DFT results

crystal  symmetry  case  theory  remark  result  experimental value
radium palladium arsenide RaPd2As2  I4/mmm, tetragonal  -  r2SCAN  -  E_form -0.75 eV per atom  -
manganese rhodium arsenide MnRhAs  Pnma, orthorhombic  -  r2SCAN  -  volume per atom 15.1 Å^3/atom  MnRhAs (P-62m): volume 15.02 Å³/atom (diffraction)
LiZnPS4  P-42c  start: r²SCAN  G₀W₀@r2SCAN  -  G0W0-corrected r2SCAN minimum direct band gap 4.77 eV; r2SCAN-based G0W0 direct–fundamental gap difference 0.31 eV  -
Li5Ni2Fe2O10  C2  -  r2SCAN+U  -  net magnetic moment μ 0.37 μB per atom  -
gadolinium zinc sulfide Gd2ZnS4  Fd-3m, cubic  -  PBE  -  maximum local moment m_max 6.88 μ_B; magnetisation μ_0M 0.00 T; FM stabilisation energy against the most favourable competing order -5 meV per magnetic atom  -
silver mercury molybdenum fluoride AgHgMo2F16  P-1, triclinic  -  r2SCAN+U  -  volume per atom 16.1 Å^3/atom  -
Gd-Au compound GdAu  Pm-3m, cubic  -  r2SCAN  -  maximum local moment m_max 7.18 μ_B; magnetisation μ_0M 0.00 T; absolute spin polarisation at the Fermi level 0.0 %; FM stabilisation energy against the most favourable competing order -29 meV per magnetic atom  -
Cu2MnO4  Imma  -  r2SCAN  -  volume per atom 10.0 Å^3/atom  -
cesium chromium oxide CsCrO2  I-42d, tetragonal  -  r2SCAN+U  -  net magnetic moment μ 0.75 μB per atom  -
Mg4Li5SiAs3  P-43m, cubic  -  r2SCAN  -  calculated energy gap 0.88 eV  -
ZrIBr2  C2/m, monoclinic  -  HSEsol  -  E_form -1.41 eV per atom  -
silver calcium yttrium selenide AgCa2YSe4  P4/mmm, tetragonal  -  PBEsol  -  E_form -1.56 eV per atom  -
Nb5Rh3O  P63/mcm  -  r2SCAN  -  net magnetic moment μ 0.00 μB per atom  -
ordered Hg0.8Cd0.2O  C2, monoclinic  -  HSE06+D3  -  calculated energy gap 1.59 eV  -
lithium palladium arsenide Li2PdAs2  P2_1/c, monoclinic  -  r2SCAN  -  net magnetic moment μ 0.00 μB per atom  -
sodium manganese aluminum arsenide NaMnAlAs2  I-4m2, tetragonal  -  r2SCAN  -  net magnetic moment μ 0.00 μB per atom  -
sodium copper oxide NaCuO  P4/mmm, tetragonal  -  HSE06  -  calculated E_g (direct) 2.77 eV  -
Sc2AlTe2Br5  C2/m  -  r2SCAN+D4  the crystal is unstable  reaction energy for loss of bromine as a solid 0.20 eV per atom  -
RbCuFeS2  I-4m2  -  r2SCAN+rVV10  -  net magnetic moment μ 0.00 μB per atom  -
GaTeI  P3m1, trigonal  -  r2SCAN  -  density 4.92 g/cm^3; formation energy ΔE_cp relative to the most competing phases 21 meV atom⁻¹; cohesive energy of the solid 2.62 eV per atom  GaTeI (phase not stated): density 4.75 g/cm³
LiH5TeO6  P1  -  r2SCAN+rVV10  -  calculated E_g (direct) 4.16 eV  -
cesium lead molybdenum fluoride CsPbMoF6  F-43m, cubic  -  r2SCAN+U  -  net magnetic moment μ 0.33 μB per atom  -
sodium bismuth magnesium oxide Na3BiMg2O6  C2/m, monoclinic  -  r2SCAN  -  net magnetic moment μ 0.00 μB per atom  -
K2NaCoCl6  R-3  -  r2SCAN+rVV10  -  density 2.65 g/cm^3; formation energy ΔE_cp relative to the most competing phases 23 meV atom⁻¹; cohesive energy of the solid 3.30 eV per atom  -